r2SCAN run on cubic PtGeS (P213, #198) finished: atomic volume = 17.1 Å³ per atom
PBEsol run on orthorhombic AlGa3PAs3 (Amm2, #38), under biaxial strain of -0.75% in the (001) plane finished: atomic volume = 21.9 Å³ per atom
SevenNet-0 (machine-learned potential) run on Na3TaSe2S2 (Fmm2) finished: atomic volume = 30.7 Å³ per atom
PET-MAD-S 1.6 (machine-learned potential) run on SrCaPt2Cd (Imm2) finished: atomic volume = 23.6 Å³ per atom
BLYP run on rhombohedral IrLuF6 (R-3, #148) finished: atomic volume = 15.7 Å³ per atom
PBEsol run on NiCuIn4 (P4/mmm) finished: atomic volume = 19.7 Å³ per atom
LDA run on Pd3In (Pm-3m), -1.5% biaxial strain in the (111) plane finished: atomic volume = 14.9 Å³ per atom
MACE-MPA-0+D3(BJ) (machine-learned potential) run on zinc-blende MgSe (F-43m) finished: atomic volume = 26.1 Å³ per atom
PBEsol run on rhombohedral Co3IrHf2 (R-3m, #166) (remark: doubtful: it relaxed to a cell whose proportions differ from the given one's by over 8%) finished: atomic volume = 13.8 Å³ per atom
rVV10 run on monoclinic TiZrSe4 (P2/m, #10), under biaxial strain of +1.5% in the (100) plane finished: atomic volume = 24.7 Å³ per atom; vs experimental value: unstrained TiZrSe4 (P2/m): volume = 23.13 Å³/atom (diffraction)
PBEsol run on RuMo3C2N2 (P-3m1) finished: atomic volume = 9.8 Å³ per atom
MS0 run on trigonal TiW2Ta3 (P3m1, #156) finished: atomic volume = 16.6 Å³ per atom